First-principles data

| formula | symmetry | functional | remark | result | expt. |
|---|---|---|---|---|---|
| Cs2Ca2P6O18·2H2O | P2_1/c, No. 14 | HSE06 hybrid DFT | - | calculated minimum direct band gap 7.28 eV; calculated band-gap energy (incl. SOC) 7.23 eV | - |
| Cr2F5 | C2/c | GW (G₀W₀@r2SCAN) | - | calculated minimum direct band gap 3.24 eV; calculated band-gap energy (incl. SOC) 3.24 eV; quasiparticle weight at the valence band maximum 0.67; quasiparticle residue at the bottom of the conduction band 0.70 | - |
| C30H32Cl2Cu2N6O2S2 | C2/m | HSE06 hybrid DFT | - | calculated minimum direct band gap 2.60 eV; calculated band-gap energy (incl. SOC) 2.52 eV | - |
| Ce3Si2S8I | C2/c, No. 15 | HSE06 hybrid DFT | - | calculated minimum direct band gap 3.54 eV | band gap = 2.92 eV (monoclinic) |
| CuYBaO3 | Cmcm, No. 63 | HSE06 hybrid DFT | - | calculated minimum direct band gap 4.40 eV; calculated band-gap energy (incl. SOC) 4.27 eV | - |
| Ca3C3Te | P-6m2, No. 187 | r2SCAN meta-GGA | - | calculated minimum direct band gap 1.79 eV; calculated band-gap energy (incl. SOC) 0.83 eV | - |
| C8H8N2Se | P2_1/c, No. 14 | HSE06 hybrid DFT | - | calculated minimum direct band gap 3.91 eV; calculated band-gap energy (incl. SOC) 3.82 eV | - |
| Tl2InNpO6 | Fm-3m | HSE06 hybrid DFT | - | calculated minimum direct band gap 1.22 eV; calculated band-gap energy (incl. SOC) 0.96 eV; calculated lowest direct bandgap including spin-orbit interaction 0.96 eV | - |
| La3AuGeSe7 | P63 | HSE06 hybrid DFT | - | calculated minimum direct band gap 2.11 eV; calculated band-gap energy (incl. SOC) 2.01 eV; calculated lowest direct bandgap including spin-orbit interaction 2.03 eV | - |
| Rb3AsO4 (trirubidium arsenate) | Pnma, No. 62 | HSE06 hybrid DFT | - | calculated minimum direct band gap 5.22 eV; calculated band-gap energy (incl. SOC) 5.22 eV | - |
| C8H12Br2Se | C2/c, No. 15 | r2SCAN+rVV10 | - | calculated minimum direct band gap 2.72 eV | - |
| UHo2K2S6 | C2/m, No. 12 | r2SCAN+rVV10 | 4f levels left out | calculated minimum direct band gap 0.98 eV | - |
| V3TlO8 | P2_1/m, No. 11 | HSE06 hybrid DFT | - | calculated minimum direct band gap 2.86 eV; calculated band-gap energy (incl. SOC) 2.86 eV; calculated lowest direct bandgap including spin-orbit interaction 2.86 eV | - |
| PuRbTe2 | P6_3/mmc, No. 194 | HSE06 hybrid DFT | - | calculated minimum direct band gap 1.87 eV | - |
| C30H26Co3O16 | P-1, No. 2 | r2SCAN+rVV10 | - | calculated minimum direct band gap 1.18 eV | - |
| WZnSrBaO6 | F-43m, No. 216 | HSE06 hybrid DFT | - | calculated minimum direct band gap 4.58 eV; calculated band-gap energy (incl. SOC) 4.43 eV; calculated lowest direct bandgap including spin-orbit interaction 4.57 eV | WZnSrBaO6 (Fm-3m): band gap = 3.5 eV (powder, 295 K, diffuse reflectance) |